DFT results

| Compound | Space group | System | Theory | Remark | Result | observed |
|---|---|---|---|---|---|---|
| TaW | - | (010) slab, t<sub>film</sub> ≈ 9 Å, surface ∥ parent {110}_cubic, outermost Ta → Mo | DFT (PBEsol) | - | density of states within about 0.2 eV of the Fermi level 0.703 states/eV per atom | - |
| Be24HfMn | C2/m | neutral Be vacancy (site 1 of 10), 26-atom cell, from the pure elements | DFT (PBE) | - | defect formation energy 2.10 eV | - |
| LaYPd<sub>5</sub>Zn<sub>5</sub> | P3m1 | - | DFT (PBE) | - | density of states within about 0.4 eV of the Fermi level 0.417 states/eV per atom | - |
| CaHfO2F2 | R3m | (11-20) surface, 7.4 Å film | HSE06@PBE | - | ionization potential 6.90 eV | - |
| Au<sub>2</sub>SO<sub>4</sub> (gold(I) sulfate) | Fddd | two-dimensional crystal, 1 ML | HSE06 hybrid DFT | - | electron affinity 3.35 eV | - |
| Si<sub>5</sub>C<sub>3</sub>Sn<sub>2</sub> | Cm | - | r2SCAN meta-GGA | - | volume 15.8 Å³ per atom | - |
| CaC<sub>2</sub> (calcium carbide) | I4/mmm | (0 0 1) face, thickness t = 9.5 Å | DFT (PBEsol) | - | computed band gap 1.56 eV | - |
| MnZn<sub>4</sub>Se<sub>5</sub> | Cm | Ga atom occupying a Zn lattice site (site 1 of 4), sublattice concentration 1/12 | r2SCAN meta-GGA | doubtful: the moment doesn't fit the electron count, so bands are partly filled on this k-mesh | net spin moment of the cell 14.12 μB; largest spin moment on one atom 4.281 μB | - |
| BaSeO<sub>3</sub> (barium selenite) | P2<sub>1</sub>/m | (1 0 0) face, thickness t = 8.9 Å | DFT (PBEsol) | - | mean distance to the nearest neighbour 1.905 Å; distance between the film's outermost nuclei 7.371 Å; shortest distance between two atoms 1.702 Å | - |
| CdMnSe<sub>2</sub> | R3m | (11-20) face, thickness t = 4.3 Å | DFT (PBE) | - | largest spin moment on one atom 4.303 μB | - |
| t-zirconium dioxide | - | - | DFT (PBEsol) | - | volume 11.1 Å³ per atom | volume 11.16 Å³/atom (diffraction) |
| CoCu | P2/m | - | DFT (PBEsol) | - | density of states within about 0.2 eV of the Fermi level 0.877 states/eV per atom; spin polarisation near the Fermi level -60.55 %; largest spin moment on one atom 1.577 μB | - |